Crystal & Space group & Method & Result & experiment \\
\hline
Fe$_{15}$Ni$_{17}$ (10$\bar{1}$1) surface & R$\bar{3}$m, no. 166 & PBEsol & surface energy 2.67 J m⁻² & - \\
C$_4$MnSc$_3$ & Immm, #71 & r2SCAN & bulk modulus B 167 GPa & - \\
TeSO & P$\bar{1}$, no. 2 & r²SCAN+rVV10 & volume 22.6 Å³/atom & - \\
NaScGeS$_{4}$ & Pnma, no. 62 & r²SCAN+rVV10 & mass density 2.79 g cm⁻³; E$_{hull}$ (compound itself excluded from the hull) 13 meV atom⁻¹; cohesive energy of the solid 4.41 eV/atom & - \\
Ag$_{3}$VO$_{4}$ & P$\bar{4}$3n, no. 218 & r2SCAN & volume 14.2 Å³/atom & Ag3VO4 (C2/c): volume 14.55 Å³/atom (153 K, diffraction) \\
ThZrSe$_{2}$S$_{2}$ & P2/m, no. 10 & r²SCAN+rVV10 & theoretical bandgap 1.55 eV & - \\
Pd$_{6}$CuCd$_{5}$ (123) surface & Immm, no. 71 & r2SCAN & electron work function 4.49 eV & - \\
Li2PtH6 & Fm-3m & r2SCAN & mass density 4.75 g cm⁻³; E$_{hull}$ (compound itself excluded from the hull) -52 meV atom⁻¹; cohesive energy of the solid 2.96 eV/atom & - \\